Simulation summary

Q: What does AM05 give for layered perovskite Sr2RuO4 (I4/mmm)?
A: The longitudinal velocity of sound is 6.24 km/s, the transverse speed of sound is 3.31 km/s and the Debye temp. is 462 K.
When it is measured, the Debye temperature is 465 K (300 K, from elastic constants by resonant ultrasound spectroscopy).

Q: What does DD-RSH-CAM with spin-orbit coupling give for Pb₂NbO₂(SeO₃)₂Cl (P2₁, no. 4) (on the r2SCAN structure)?
A: The calculated minimum vertical gap between the valence and conduction bands is 4.91 eV.